DFT results

compound  symmetry  method  result  measured
post-perovskite Mn₂O₃  -  r2SCAN+rVV10  largest site-resolved magnetic moment 3.99 μB; saturation magnetization 0.00 T; energy of the lowest non-ferromagnetic order relative to the ferromagnetic state -49 meV per magnetic atom  Mn2O3 (Pbca): ordered moment = 4.2 μB (for Mn, 2 K, neutron powder diffraction)
ordered CaSb₀.₅As₀.₅  P2₁2₁2₁, #19  r2SCAN  D_calc 3.88 g/cm3; energy above the convex hull of competing phases 31 meV/atom; energy of cohesion 3.56 eV per atom; density of states at the Fermi energy 0.05 per eV per atom  -
PtK₂P₂  Cmcm, #63  PBE  D_calc 4.37 g/cm3; energy of cohesion 3.19 eV per atom; density of states at the Fermi energy 0.68 per eV per atom  -
TiVO3  R3c  r2SCAN+U  formation energy from the elements -2.9 eV per atom  -